## BiSbIBr₅, nanosheet, +1.5% biaxial strain in its plane
HSE06@PBE results
calculated min. direct gap: 3.236 eV

## wurtzite ZnO (P63mc), +0.5% uniaxial strain along [0001]
GW (G₀W₀@LDA) results
calculated min. direct gap: 2.177 eV
experiment: unstrained ZnO (wurtzite, P63mc): band gap = 3.2 eV

## Sr3CaPtO6 (R-3c)
HSE06@PBE results
calculated min. direct gap: 3.992 eV

## wurtzite lithium chloride, +4.5% shear strain between [0001] and [11-20]
HSE06@PBE results
calculated min. direct gap: 7.255 eV
experiment: unstrained LiCl (Fm-3m): optical gap = 8.6 eV (lowest absorption peak)